Computed values

With HSEsol, we obtain for Mn5FeGeGa [Amm2] a DOS within ~0.4 eV of EF of 0.355 states/eV per atom, a DOS spin polarization near EF of -14.19 % and a maximum local spin moment of 3.487 Bohr magnetons.
Calculations on Zn3LaSi [I4mm, No. 107] with vdW-DF2 (remark: doubtful: it includes the strain energy of another functional's geometry) yield a formation energy from the elements of -0.34 eV atom⁻¹.
With r²SCAN, we obtain for ZnCuAgGeTe4 [I-4, No. 82] a DOS within ~0.4 eV of EF of 0.140 states/eV per atom.
Calculations on delafossite silver indium oxide (10-10) (thickness t = 4.7 Å) with WC yield an electron work function of 5.39 eV.
Calculations on a substitutional Ca impurity at the Y site (Ca(Y)) in YVO4 (yttrium vanadate) [Cmcm, No. 63] (12.5% Ca substitution) with r²SCAN yield a unit-cell parameter a of 5.765 angstrom, a b-axis lattice constant of 8.667 angstrom, a unit-cell parameter c of 7.204 angstrom, an average of the 6 shortest interatomic distances from the doping site of 2.359 angstrom and a change in cell volume per atom of 0.582 %.
With rev-vdW-DF2, we obtain for a neutral Cu monovacancy (V(Cu)) in GaCuHf4 [P4/mcc, No. 124] (24-site supercell) a DOS within ~0.4 eV of EF of 1.030 states/eV per atom.
Calculations on neutral antisite S on the Pd sublattice (S(Pd)) (6-fold site) in Pd3S4 [Fd-3m, No. 227] (S-rich case, periodic cell with 56 atoms) with HSE (remark: doubtful: it includes the strain energy of another functional's geometry) yield an E_f of 2.32 eV.
With HSE, we obtain for Ir2Si [Pnma, No. 62] a DOS within ~0.4 eV of EF of 0.324 states/eV per atom.
In experiments on undoped Ni3V2O8 (Kagome staircase, Cmce), the band gap is 2.29 eV (single crystal, 300 K, optical absorption). Calculations on a substitutional Ru impurity at the vanadium site (Ru(V)) in kagome-staircase nickel orthovanadate (substitution level 1/4) with HISS yield a calculated largest Eg near the Fermi energy of 2.388 eV, a calculated electronic gap between occupied and empty levels of 2.388 eV, a total spin magnetic moment of the cell of 11 Bohr magnetons and a maximum local spin moment of 1.759 Bohr magnetons.
With HSE06+D3, we obtain for a sheet of AsP5 [Cm] (2 layers) a cleavage energy Ecl of 0.31 J m-2.
With HSE, we obtain for a neutral Ge monovacancy (V(Ge)) (site 3 of 7) in SnGe13 [Imm2, No. 44] (Sn-rich case, periodic cell with 28 atoms) (remark: doubtful: it includes the strain energy of another functional's geometry) an E_f of 2.40 eV.
Calculations on RuNb2 (11-20) [P-3m1, No. 164] (thickness t = 4.5 Å) with vdW-DF2 yield an electron work function of 4.06 eV.
With rSCAN, we obtain for Zr2TiCN2 [P3m1] a DOS within ~0.4 eV of EF of 0.303 states/eV per atom.
Calculations on the (010) surface of OsBiSe [P21/c] (12.8 Å film) with HSE yield a surface energy per unit area of 1.04 J m-2.
Calculations on Sc substituting for Y in LaYO2 [R-3m] (1 in 7) with GGA-PBEsol yield a unit-cell parameter a of 3.817 angstrom, a unit-cell parameter c of 19.15 angstrom, an average of the 2 shortest interatomic distances from the doping site of 2.001 angstrom and a change in cell volume per atom of -0.960 %.
With r²SCAN, we obtain for Tl3Rb3Cl2Br4 [Cm, No. 8] (remark: doubtful) a harmonic average of the effective mass of holes over crystal directions of 1.756 m_0.